Computed values

compound	symmetry	system	functional	remark	calculated VBM–CBM gap [eV]	measured
monoclinic SnSSe	Pm	two-dimensional (2D) nanosheet, number of layers: 1	PBE+D3(BJ)	-	0.85	SnSSe (alloy, P-3m1): band gap = 1.59 eV (nanostructure, diffuse reflectance)
zinc-blende AlP(110) surface	F-43m	d_slab = 3.9 Å	HSE06@PBE	-	3.05	bulk AlP (zincblende, F-43m): band gap = 2.41 eV (298 K, indirect)
rutile SnO2	P42/mnm	-	PBEsol	-	0.84	band gap = 3.5 eV (approximate)
Tl3AsSe2S	Cm	-	RPBE	-	0.45	-
Mg4AlSb	R-3m	(11-20) surface, 9.4 Å film	LDA	-	0.00	-
ThCd2	-	(11-20) film, about 8 Å thick, with La for the outermost Th	PBEsol	-	0.00	-
trigonal Ga2SeS	P-3m1	two-dimensional (2D) nanosheet, 4 layers thick	PBE+D3(BJ)	-	1.46	-
rhombohedral MgZn4S5(11-20) surface	R3m	d_slab = 5.7 Å	PBEsol+D3(BJ)	-	2.60	-
cubic In4SeS3	Pm-3m	-	AM05	-	0.00	-
cubic InP(110) surface	F-43m	d_slab = 10.5 Å	HSEsol	-	1.72	bulk InP (cubic (-43m), F-43m): band gap = 1.35 eV
trigonal LaYO3(11-20) surface	P3m1	d_slab = 7.6 Å	PBEsol	-	2.90	-
cubic KRbAu2(110) surface	Fm-3m	d_slab = 11.6 Å	HSE06	-	0.89	-
CsVBr3	P63/mmc	-	HSE06	not the ground state	3.04	-
In5GaP6	P31m	-	HSE06@PBE	-	1.29	-
trigonal In3Al3SbP2As3(10-10) surface	P31m	d_slab = 6.2 Å	PBE	-	0.89	-
wurtzite ZnS(10-10) surface	-	d_slab = 13.3 Å	PBE0@PBE	-	4.05	bulk ZnS (2H, P63mc): band gap = 3.91 eV (2 K, gap at Gamma)
monoclinic MgCd3S4(010) surface	P21/m	d_slab = 7.6 Å	HSE06@PBE	-	1.45	-
rock-salt ScN	-	-	r2SCAN	-	0.34	band gap = 0.9 eV
Sc2InN3	C2/m	-	B3LYP	-	2.34	-
rhombohedral InGaSe3	R3m	two-dimensional (2D) nanosheet, number of layers: 1	HSE06	-	1.19	-
cubic Cs3KCl4	Pm-3m	-	HSE06	-	5.95	-
rhombohedral BaTiO3	R3m	-	PBEsol	-	2.23	BaTiO3 (perovskite, P4mm): band gap = 3.3 eV (approximate)
monoclinic TaNbCl8	C2	-	HSE06	-	2.07	-
α-quartz GeO2(0001) surface	P3121	d_slab = 5.8 Å	PBE0@PBE	-	4.55	bulk GeO2 (hexagonal, quartz type, P3121): band gap = 6.6 eV
tetragonal SiSe2(110) surface	I-42d	d_slab = 12.1 Å	PBE0@PBE	-	3.70	bulk SiSe2 (phase not stated): band gap = 2.4 eV
monoclinic MgSn2O3(010) surface	P21/m	d_slab = 6.0 Å	PBE0@PBE	-	3.09	-
tetragonal PbWO4	-	-	HSE06@PBE	-	4.72	band gap = 3.9 eV (scheelite)
monoclinic TaNbVCN2	Pm	-	PBE	-	0.00	-
α-quartz SiO2(0001) surface	P3221	d_slab = 9.1 Å	HSE06@PBE	-	5.63	bulk SiO2 (hexagonal, P3121): band gap = 8.9 eV (direct)
trigonal HfSSe	P3m1	two-dimensional (2D) nanosheet, 3 layers thick	HSE06@PBE	-	1.42	-
orthorhombic B3P2N	Cmc21	-	GW (G₀W₀@PBE)	-	2.50	-
trigonal Mg3Zn2CdTe6	P31m	-	PBEsol	-	1.29	-